Calculated properties

r2SCAN+D4 run on SiO2 in Ibam finished: calculated min. direct gap = 6.685 eV [measured: SiO2 (P42/mnm): optical gap = 8.75 eV (single crystal, 290 K, optical absorption threshold)]
sX-LDA run on RbLi2As in R-3m, on the lattice of RbLi2Sb finished: calculated min. direct gap = 0.660 eV
PBEsol run on RbKAuAs in P21/m finished: calculated min. direct gap = 0.896 eV
HSE06 run on LaBiO2S in P3m1 finished: calculated min. direct gap = 3.855 eV